Calculated properties

At the r2SCAN level, ZnH3CPO4 [R-3] shows an atomic volume of 10 Å³/atom. Measurements on it find a volume of 9.55 Å³/atom (296 K, diffraction).

According to r2SCAN, SrRhBi2 [Cmcm] has an atomic volume of 29 Å³/atom.

At the r2SCAN level, trigonal Tl2Pt3SnS6 [P-3m1, no. 164] shows an atomic volume of 24 Å³/atom.

According to r²SCAN+rVV10, orthorhombic HgCrO4 [Cmcm, no. 63] has an atomic volume of 15 Å³/atom.

According to r²SCAN+rVV10, orthorhombic Na5AsSe4Br2 [Amm2, no. 38] has an atomic volume of 28 Å³/atom.

According to HSEsol, trigonal SrBi2O6 [P-31m, no. 162] has an atomic volume of 16 Å³/atom. Experimentally, SrBi2O6 (P-31m) has a volume of 15.77 Å³/atom (diffraction).

According to r²SCAN+rVV10, CoAl6 [Cmcm] has an atomic volume of 15 Å³/atom.

At the HSE06 level, orthorhombic Hg2BeTe3 [Cmc2_1, no. 36] shows an atomic volume of 30 Å³/atom.